Simulation summary

| Formula | Symmetry | Case | Theory | Remark | Result | measured |
|---|---|---|---|---|---|---|
| FeF3 | #221 | collinear uudd ordering | PBEsol | - | largest spin moment on one atom 3.830 μB; energy relative to the parallel start -57.50 meV per Fe atom | FeF3 (pyrochlore, Fd-3m): ordered moment = 3.32 μB (for Fe, neutron diffraction) |
| CrAs2 | #34 | - | mBJ | - | largest spin moment on one atom 2.361 μB | - |
| LaFe2BiO6 | #148 | - | LDA | not the ground state | largest spin moment on one atom 4.002 μB | - |
| MnTiCl6 | R-3 | +3.38% shear strain between [11-20] and [0001] | LDA | - | largest spin moment on one atom 4.219 μB; energy relative to the unstrained cell 2.415 meV/atom; shear stress 1.135 GPa | - |
| Cr2TiNbN4 | #8 | - | mBEEF | doubtful: the cell's symmetry or starting geometry may have kept it from a lower structure | largest spin moment on one atom 2.652 μB | - |
| Gd2CuO4 | #139 | uniaxial [100] strain of -1.6% | HSE06 | - | largest spin moment on one atom 6.841 μB | - |
| K2SrMnV2O8 | #164 | - | PBEsol | - | largest spin moment on one atom 3.964 μB | - |
| Ba3HfMn2O9 | #164 | +4.5% shear, axes [0001] and [11-20] | PBEsol | - | largest spin moment on one atom 2.539 μB; energy relative to the unstrained cell 8.515 meV/atom; shear stress 4.913 GPa | - |
| CaV2O4 | #227 | - | MN15 | - | largest spin moment on one atom 1.899 μB | CaV2O4 (low-temperature monoclinic distorted CaFe2O4 type, P21/c): ordered moment = 1.3 μB (single crystal, for V, 4.2 K, zero-field 51V NMR) |
| K2BaIrO4 | #119 | biaxially strained by +1% in the (001) plane | AK13 | - | largest spin moment on one atom 1.748 μB | - |
| MnGe4S5 | #79 | constrained to the MnGe4Se5 lattice | PBEsol+U+SOC | - | largest spin moment on one atom 4.517 μB; largest orbital moment on one atom, in size 0.003 μB | - |
| TiHf2VO8 | #21 | +2% biaxial strain parallel to (100), zero out-of-plane strain | HSE12 | - | largest spin moment on one atom 0.896 μB | - |
| Rb3MnO4 | #121 | P = 1 GPa | PBEsol | - | largest spin moment on one atom 1.392 μB | - |
| Mg2MoInO6 | #146 | - | SCAN | - | largest spin moment on one atom 0.857 μB | - |
| InMnGaCl6 | #149 | magnetic ordering: ferromagnetic | vdW-DF-C09 | - | largest spin moment on one atom 4.442 μB | - |
| Ba2PrRuO6 | #123 | uniaxially strained by +4.5% along [100], zero transverse strain | PBEsol | - | largest spin moment on one atom 1.220 μB; uniaxial stress, positive in tension 9.736 GPa | unstrained Ba2PrRuO6 (P21/c): ordered moment = 2.2 μB (powder, for Pr, 7 K, neutron diffraction) |
| V3ZrS8 | R-3m | on the lattice of Hf3ZrS8 | HSE06+D3(BJ) | - | largest spin moment on one atom 1.171 μB | - |
| MoPO5 | C2/c | at 4 GPa | PBEsol | - | largest spin moment on one atom 0.827 μB | - |
| wurtzite MnTe | - | +2% biaxial strain parallel to (10-10), zero out-of-plane strain | LAK | not the ground state | largest spin moment on one atom 4.467 μB | unstrained MnTe (NiAs type, P63/mmc): ordered moment = 5 μB (for Mn) |
| Np2Se5 | #137 | - | HSE06 | doubtful: the k-mesh, or the interpolation on it, may be too coarse | largest spin moment on one atom 3.499 μB | - |
| CrHfF6 | I4/mmm | spins alternating (110) planes | HSEsol | - | largest spin moment on one atom 3.757 μB | - |
| KLaFeCl6 | #149 | - | PBEsol | - | largest spin moment on one atom 3.480 μB | - |
| MnCo2InN | #123 | uniaxial [001] strain of -0.8% | HSE06 | - | largest spin moment on one atom 3.628 μB | - |
| CdMnSe2 | #8 | - | PBE0 | - | largest spin moment on one atom 4.468 μB | - |